{"compound": "CsKNa2Te2", "space_group": "P4mm", "system": "+2.4% biaxial strain in the (110) plane", "method": "PBEsol+SOC", "calculated band gap [eV]": 1.47}
{"compound": "triclinic LaTeO₃F", "space_group": "P-1, No. 2", "system": "-0.5% uniaxial strain along [100]", "method": "r2SCAN", "calculated band gap [eV]": 4.22}
{"compound": "cubic RbTaF₆", "space_group": "Fm-3m, No. 225", "method": "r²SCAN0", "calculated band gap [eV]": 9.93}
{"compound": "tetragonal Rh₃Al₅", "space_group": "P4mm, No. 99", "method": "HSE06", "calculated band gap [eV]": 0.00}
{"compound": "rhombohedral NiRhF₆", "space_group": "R-3, No. 148", "system": "on the lattice of ZnRhF6", "method": "HSE06", "calculated band gap [eV]": 2.24}
{"compound": "rhombohedral Zr₆CSb", "space_group": "R-3, No. 148", "method": "HISS+SOC", "calculated band gap [eV]": 0.00}
{"compound": "α-V₂O₅", "space_group": "Pmmn, No. 59", "system": "-3% biaxial strain in the (100) plane", "experiment": "unstrained V2O5 (orthorhombic alpha-V2O5, Pmmn): optical gap 2.47 eV (powder, UV-Vis absorption)", "method": "r²SCANh", "calculated band gap [eV]": 2.93}
{"compound": "chalcopyrite ZnSiP₂", "system": "+1% biaxial strain in the (100) plane", "experiment": "ZnSiP2 (chalcopyrite, I-42d): band gap 2.1 eV (earlier experiments on single crystals)", "method": "GLLB-SC", "calculated band gap [eV]": 2.31}
{"compound": "orthorhombic B₃P₂Sb", "space_group": "Imm2, No. 44", "system": "at 2 GPa", "method": "r²SCANh", "calculated band gap [eV]": 1.20}
{"compound": "monoclinic Au₂InAlS₂Se₂", "space_group": "C2, No. 5", "method": "PBEsol", "calculated band gap [eV]": 1.39}
{"compound": "TiNbCuAl5", "space_group": "P4/mmm", "method": "BEEF-vdW", "calculated band gap [eV]": 0.00}
{"compound": "trigonal Na₂Ta₂SeS₃", "space_group": "P3m1, No. 156", "method": "PBEsol", "calculated band gap [eV]": 0.50}